Na5LuW4O16 (I41/a): calculated and measured properties

### Volume
| source | value | notes |
|---|---|---|
| r2SCAN | 13.94 Å³/atom | calculated |
| expt. | 14.07 Å³/atom | diffraction |

### Highest zone-center phonon (calculated without LO-TO splitting)
| source | value | notes |
|---|---|---|
| r2SCAN | 955 cm⁻¹ | calculated |
| expt. | 935 cm⁻¹ | powder, ATR-FTIR |